First-principles data

We ran AM05 on orthorhombic ordered ScSbSe$_{1.5}$Te$_{1.5}$ (#44) (remark: doubtful) and found that its DOS within ~0.2 eV of E$_F$ is 0.500 states/eV per atom.

We ran HSE12s on tetragonal Au$_2$InSn (#123) and found that its DOS within ~0.2 eV of E$_F$ is 0.277 states/eV per atom.

We ran HSE06 on hexagonal LuFeSi (#189) (remark: doubtful: the cell isn't fully relaxed) and found that its DOS within ~0.2 eV of E$_F$ is 0.253 states/eV per atom, its near-E$_F$ spin polarization is -32.98 %, its largest local magnetic moment (spin contribution) is 3.133 Bohr magnetons and its ΔE relative to Pnma is -413.5 meV per atom.

We ran r2SCAN on orthorhombic Sc$_4$AsSe$_3$ (#65) (+3% [010] uniaxial strain, lateral dimensions fixed) and found that its DOS within ~0.2 eV of E$_F$ is 0.502 states/eV per atom, its strain energy is 9.589 meV per atom and its uniaxial stress (tension positive) is 4.814 GPa.

When Ga2GeN (P63/mmc) (at 12 GPa) is calculated with r2SCAN, the DOS within ~0.2 eV of E$_F$ is 0.276 states/eV per atom.

We ran optB86b-vdW on rhombohedral AsSe$_2$ (#166) and found that its DOS within ~0.2 eV of E$_F$ is 0.608 states/eV per atom.

When rhombohedral CrB$_2$ (#166) (ε$_{biax}$ = -1.2% in the (10-10) plane) is calculated with HSE06, the DOS within ~0.2 eV of E$_F$ is 0.200 states/eV per atom.

We ran r2SCAN on tetragonal BeAu$_2$SiTe$_4$ (#121) and found that its DOS within ~0.2 eV of E$_F$ is 0.043 states/eV per atom.

When cubic TaFe$_4$Zn (#216) is calculated with PBEsol, the DOS within ~0.2 eV of E$_F$ is 0.732 states/eV per atom, the near-E$_F$ spin polarization is -3.89 %, the isotropic shear modulus μ (Hill approximation) is 104.6 GPa, the Hill-averaged Young's modulus is 270.8 GPa, the C$_{11}$ is 340.4 GPa and the C$_{12}$ is 159.0 GPa.

When β-TaRu (at 1.5 GPa) is calculated with r2SCAN, the DOS within ~0.2 eV of E$_F$ is 1.506 states/eV per atom and the Fermi-surface average of v$_F$ is 3.501 10⁵ m/s.

When trigonal ordered Hf$_{0.5}$Ti$_{2.5}$C$_2$ (#156) (at 16 GPa) is calculated with rev-vdW-DF2, the DOS within ~0.2 eV of E$_F$ is 0.331 states/eV per atom.

When cubic MgRuIrSn (#216) is calculated with optB88-vdW, the DOS within ~0.2 eV of E$_F$ is 0.377 states/eV per atom and the Fermi-surface average of v$_F$ is 6.861 10⁵ m/s.

When tetragonal VMoPd$_8$ (#83) (lattice parameters set to VMoNi$_8$ values) is calculated with r2SCAN+rVV10, the DOS within ~0.2 eV of E$_F$ is 0.630 states/eV per atom.

When tetragonal Al$_5$PtCo$_2$ (#139) is calculated with HSE06, the DOS within ~0.2 eV of E$_F$ is 0.352 states/eV per atom, the isotropic shear modulus μ (Hill approximation) is 65.37 GPa, the Hill-averaged Young's modulus is 172.4 GPa, the C$_{11}$ is 277.6 GPa, the C$_{12}$ is 107.3 GPa and the C$_{13}$ is 129.0 GPa.

When ReNi7 (Fm-3m) is calculated with AM05, the DOS within ~0.2 eV of E$_F$ is 1.633 states/eV per atom, the near-E$_F$ spin polarization is -16.31 % and the largest local magnetic moment (spin contribution) is 0.391 Bohr magnetons.

We ran r2SCAN-L on FeCo4Pt (P6/mmm) and found that its DOS within ~0.2 eV of E$_F$ is 0.814 states/eV per atom, its near-E$_F$ spin polarization is -68.05 % and its largest local magnetic moment (spin contribution) is 2.787 Bohr magnetons.

We ran optB88-vdW+U on Cu2RhCl6 (R-3) and found that its DOS within ~0.2 eV of E$_F$ is 0.806 states/eV per atom, its near-E$_F$ spin polarization is -56.24 % and its largest local magnetic moment (spin contribution) is 0.315 Bohr magnetons.

When rhombohedral Hf$_5$C$_4$O (#166) is calculated with optB88-vdW, the DOS within ~0.2 eV of E$_F$ is 0.275 states/eV per atom.

When cubic Ni$_3$Si (#221) is calculated with r2SCAN, the DOS within ~0.2 eV of E$_F$ is 0.548 states/eV per atom, the Fermi-surface average of v$_F$ is 1.572 10⁵ m/s, the isotropic shear modulus μ (Hill approximation) is 119.8 GPa, the Hill-averaged Young's modulus is 308.2 GPa, the C$_{11}$ is 354.8 GPa and the C$_{12}$ is 183.8 GPa. Measurements on Ni3Si (Pm-3m) find a Young's modulus of 139.3 GPa.

When tetragonal Zr$_2$AgNi$_3$In$_2$ (#115) ([001] axis strained uniaxially by +1.5%) is calculated with PBEsol, the DOS within ~0.2 eV of E$_F$ is 0.667 states/eV per atom, the strain energy is 0.598 meV per atom and the uniaxial stress (tension positive) is 0.915 GPa.

When face-centered cubic Ir is calculated with PBEsol, the DOS within ~0.2 eV of E$_F$ is 0.899 states/eV per atom, the Fermi-surface average of v$_F$ is 8.054 10⁵ m/s, the isotropic shear modulus μ (Hill approximation) is 243.7 GPa, the Hill-averaged Young's modulus is 604.5 GPa, the C$_{11}$ is 643.0 GPa and the C$_{12}$ is 260.2 GPa. Experiment gives it a shear modulus of 209 GPa (polycrystal, 298 K), a Young's modulus of 517 GPa, a C11 of 580 GPa (fcc, 298 K) and a C12 of 242 GPa (single crystal, 300 K).

We ran rev-vdW-DF2 on IrHgTe4 (P2/m) and found that its DOS within ~0.2 eV of E$_F$ is 0.472 states/eV per atom.

When cubic MnPtPdSn (#216) (at 4 GPa) is calculated with r2SCAN, the DOS within ~0.2 eV of E$_F$ is 0.368 states/eV per atom, the Fermi-surface average of v$_F$ is 8.329 10⁵ m/s, the near-E$_F$ spin polarization is -9.52 % and the largest local magnetic moment (spin contribution) is 4.067 Bohr magnetons.

When tetragonal HfTi$_4$C$_4$P (#139) is calculated with LAK, the DOS within ~0.2 eV of E$_F$ is 0.209 states/eV per atom.